At the r2SCAN meta-GGA level, Ag substituting for Ir (site 5 of 5) in Nb5Ir7 (Pmm2) (1 in 14) shows a substitution energy of 1.77 eV.
According to HSE06 hybrid DFT, TaPd (P4/nmm) has a density of states within about 0.4 eV of the Fermi energy of 0.400 states/eV per atom.
At the HSE06 hybrid DFT level, a substitutional zinc impurity at the copper site ($\mathrm{Zn_{Cu}}$) (site 2 of 3) in Cu$_{3}$Ag$_{3}$P$_{2}$S$_{8}$ (P1) (substitution level 1/6) (remark: doubtful) shows a calculated largest energy gap near the Fermi level of 0.927 eV. Experimentally, undoped Ag1.5Cu1.5PS4 (alloy, Pmn21) has a band gap of 2.37 eV (diffuse reflectance).
According to r²SCAN+SOC, Ta$_{3}$Zr$_{3}$SiGe$_{2}$ (P-6) has a volume per atom of 18.3 Å³ per atom.
According to r2SCAN meta-GGA, neutral interstitial copper ($\mathrm{Cu_{i}}$) in Cu$_{2}$CaGe (P6$_{3}$/mmc) (32-atom supercell) has a maximum atomic displacement in the host lattice of 0.788 Å.
At the HSE06 hybrid DFT level, NiZrSi (P6$_{3}$mc) (remark: doubtful: it includes the strain energy of another functional's geometry) shows an E$_{form}$ of -0.94 eV per atom.
At the r²SCAN+D3(BJ) level, ZrNi2Te3 (P21/m) shows a volume per atom of 23.5 Å³ per atom.
According to HSE06 hybrid DFT, GaAg$_{2}$PdY$_{4}$ (R-3m) has a density of states within about 0.4 eV of the Fermi energy of 0.524 states/eV per atom.